First-principles data

Experimentally, ZnAs2 (P21/c) has a band gap of 1.05 eV (a direct gap, at an unstated temperature, from exciton absorption spectra). Calculations on ZnAs₂ (P2₁/c, monoclinic) with HSE yield a theoretical E_gap of 0.92 eV.
Calculations on GeSbTe₃ (R3m, rhombohedral) with vdW-DF-cx yield a theoretical E_gap of 0.00 eV.